Simulation summary

At the PBEsol level, trigonal GaScBN3 in P3m1 shows a calculated VBM–CBM gap of 2.11 eV.
At the HSE06 level, tetragonal Ge9Si in I-4m2 (+1.12% shear deformation between [001] and [110]) shows a calculated VBM–CBM gap of 0.90 eV.
At the PBE level, cubic neodymium iridate (Nd2Ir2O7) in Fd-3m ((001)-plane biaxial strain: +4.5%, cell clamped out of plane) shows a calculated VBM–CBM gap of 0.00 eV. In experiments on unstrained Nd2Ir2O7 (pyrochlore, Fd-3m), the band gap is 0.04 eV (5 K, optical conductivity).
At the WC level, NaAuC2N2 in R-3 (+0.5% biaxial strain in the (0001) plane) shows a calculated VBM–CBM gap of 1.46 eV.
At the r²SCAN+rVV10 level, orthorhombic Sr2PtO2S2 in Imm2 (at a pressure of 9 GPa) shows a calculated VBM–CBM gap of 0.00 eV.
At the PBE level, tetragonal Ti2IrCu in P4/mmm shows a calculated VBM–CBM gap of 0.00 eV.
According to HSE06, cubic cesium fluorosilicate (Cs2SiF6) in Fm-3m (uniaxial strain ε = -2% along [111]) has a calculated VBM–CBM gap of 9.45 eV.
At the LAK level, cubic AuHg3 in Pm-3m shows a calculated VBM–CBM gap of 0.00 eV.
According to GW (G0W0@PBE), SnSSe in P63mc has a calculated VBM–CBM gap of 1.17 eV. Experimentally, SnSSe (alloy, P-3m1) has a band gap of 1.59 eV (nanostructure, diffuse reflectance).
At the HSE06 level, monoclinic Sr2SiN2Cl2 in C2/m shows a calculated VBM–CBM gap of 3.86 eV.
At the LDA level, MoSSe in P3m1 shows a calculated VBM–CBM gap of 0.35 eV. As measured, MoSSe (P3m1) has an optical gap of 1.68 eV (film, 1 layer, photoluminescence).
According to PBE+D3, tetragonal MgZnO2 in P4/mmm (uniaxial ε_[100] = -4.5%, ε⊥ = 0) has a calculated VBM–CBM gap of 1.71 eV. As measured, MgZnO2 (alloy, P63mc) has a band gap of 4.5 eV (film).
At the r2SCAN level, monoclinic HfNbNO3 in P2_1 shows a calculated VBM–CBM gap of 2.89 eV.
According to GFN1-xTB (tight binding), hexagonal Ti4TeS3 in P-6m2 (+4.5% shear deformation between [1-100] and [11-20]) has a calculated VBM–CBM gap of 0.00 eV.
According to LDA, monoclinic Pt4Ge3Si3 in Pm has a calculated VBM–CBM gap of 0.00 eV.
According to LDA, LiSbSe2 in P3m1 has a calculated VBM–CBM gap of 0.25 eV.
According to PBE, orthorhombic CdHgZnSe3 in Imm2 has a calculated VBM–CBM gap of 0.15 eV.
According to optB86b-vdW, an isolated sheet of SnGeBi4Te8 (remark: doubtful: the k-points may have missed a band edge, or a crossing of bands) has a calculated VBM–CBM gap of 0.25 eV.
According to B3LYP, trigonal GeSi3 in P3m1 (at a pressure of 1 GPa) has a calculated VBM–CBM gap of 1.67 eV.
At the HSE06@PBE level, rhombohedral SrSnHfZrO6 in R3m shows a calculated VBM–CBM gap of 4.54 eV.
According to PBE+D3(BJ), edgarbaileyite (Hg6Si2O7) (under biaxial strain of -1% in the (010) plane) has a calculated VBM–CBM gap of 1.45 eV.
At the PBE level, rhombohedral KLiO8I2 in R-3m shows a calculated VBM–CBM gap of 1.56 eV.
According to LDA, tetragonal P2O2Te in I4/mmm has a calculated VBM–CBM gap of 0.00 eV.
At the PBE0 level, orthorhombic Mg3ZnO4 in Cmmm shows a calculated VBM–CBM gap of 5.96 eV.